DFT results

Ti3SiO8 [P-43m]
functional: r²SCAN
net magnetization: 0.0 μB/atom

InCuSeS [Cc]
functional: r²SCAN
E_form: -0.6 eV per atom

LiBa4CuO10C2 [I-42m], wavelength: 170, thickness: 2000, diameter: 50, bias: 3, gap: HSE06, bands: semilocal
functional: AMSET (on r2SCAN's bands)
μn (photodiode): 2.6 cm²/Vs
mobility μp of holes in the photodiode material: 1.9 cm²/Vs

3C-AlN
functional: PBEsol, with HSE06's band energies
acoustic scattering fraction of the p-type resistivity ρac/ρ (nearest 5%): 80 %
momentum relaxation time τm for holes: 20 fs
mobility of holes along the most favourable axis, computed using full matrix elements: 26 cm²/Vs
magnitude of the thermoelectric power α for hole doping of 10¹⁸ cm⁻³ within that model: 700 μV K⁻¹
valence-band DOS mass m*_DOS based on HSE06 band energies: 7.01 m_0
weighted mobility of holes: 480 cm²/Vs

CaAs2 [I4122]
functional: r²SCAN
net magnetization: 0.0 μB/atom

Ge8Te7S [R3m]
functional: HSE06
computed Eg (with SOC): 0.54 eV

Al3AuHf2(10-11) surface [R-3m]
functional: r2SCAN+rVV10
surface energy σ: 2.0 J m⁻²

Be2Ir2Mg [P4/mbm]
functional: r²SCAN
E_form: -0.6 eV per atom

CuGa3P2Se2 [P-4m2]
functional: AMSET without the carriers' screening of phonons (r2SCAN's bands fitted to HSE06's, with spin-orbit coupling)
μh (AMSET, 600 K): 32 cm²/Vs
maximum p-type power factor at 600 K from AMSET: 22.1 μW/(cm K²)
Seebeck coefficient calculated with AMSET at 600 K and a hole concentration of 10¹⁹ cm⁻³: 426 μV K⁻¹
peak p-type ZT at 600 K with an assumed lattice thermal conductivity: 0.69
AMSET hole mobility along the second-best axis at 600 K: 38 cm²/Vs
hole POP scattering rate at 600 K (undoped crystal): 68.4 per ps

BaAs3 [C2/m]
functional: r²SCAN
compression modulus: 39 GPa

Y3GeSe2(001) surface [Immm]
functional: r²SCAN
surface energy σ: 0.9 J m⁻²

Tl2AuLa [I4/mmm]
functional: PBEsol with the coupling to phonons
electronic specific heat coefficient γ: 10.67 mJ/(mol K²)

Fe5Ni2 [R-3m]
functional: r²SCAN
net magnetization: 2.2 μB/atom

Ta2InBiO8 [P-1]
functional: r2SCAN+rVV10
compression modulus: 155 GPa

AlCoMn2 [F-43m]
functional: r²SCAN
net magnetization: 0.5 μB/atom
measured: saturation moment per atom = 0.4825 μB (polycrystal, spontaneous magnetisation from isotherms at 2 K up to 10 T)

Ag7Cu2 [I4/mmm]
functional: r²SCAN
λ⟨ω²⟩: 33.2 meV²
ω_log (r2SCAN, with any SOC correction): 11.0 meV